Calculated properties

According to HSE06@PBE, CsAgPb2Br6 (P4/mmm) has a calculated VBM–CBM gap of 1.7 eV.
According to DFT-r2SCAN, CaMgGeSe3 (P-6, No. 174) has a cell volume per atom of 25 Å3/atom.
At the DFT-r2SCAN level, Al (under an applied pressure of 3 GPa) shows a cell volume per atom of 15 Å3/atom. Experiment gives Al (Fm-3m) at ambient pressure a volume of 16.60 Å³/atom (diffraction).
According to DFT-PBE, CoNiGe4 (R-3m, No. 166) (uniaxially strained by -0.5% along [0001]) has an average DOS within approximately ±0.2 eV of the Fermi level of 0.323 states/eV per atom.
According to DFT-PBE, Ga2NP (P3m1, No. 156) has a ΔHf of -0.2 eV atom⁻¹.
According to GLLB-SC, CdZn2Se3 (P3m1) (+1.5% uniaxial strain along [11-20], other dimensions held) has a harmonic average of the effective mass of holes over crystal directions of 0.347 m_0.
At the GFN1-xTB (tight binding) level, Sn2Si3Ge5 (C2, No. 5) (uniaxially strained by -1% along [100]) shows an E(ε) − E(0) of 0.620 meV atom⁻¹ and a uniaxial tensile stress (negative in compression) of -0.790 GPa.
At the DFT-r2SCAN level, AgLiSe (P4/mmm, No. 123) (remark: doubtful: it includes the strain energy of another functional's geometry) shows a ΔHf of -0.5 eV atom⁻¹.
At the DFT-PBEsol level, TiSiO4 (Cmmm, No. 65) ((001) in-plane biaxial strain of -2%) shows an E(ε) − E(0) of 11.45 meV atom⁻¹ and a mean biaxial stress (tension positive) of -9.882 GPa.
At the DFT-PBEsol level, FeCoCuPb (F-43m, No. 216) shows a cell volume per atom of 14 Å3/atom.
According to DFT (LDA), GaSc2BN4 (P3m1, No. 156) has a calculated smallest valence-to-conduction band gap at the same k-point of 2.338 eV.
According to DFT-PBEsol, ZnSiCS (P3m1, No. 156) has a cell volume per atom of 14 Å3/atom.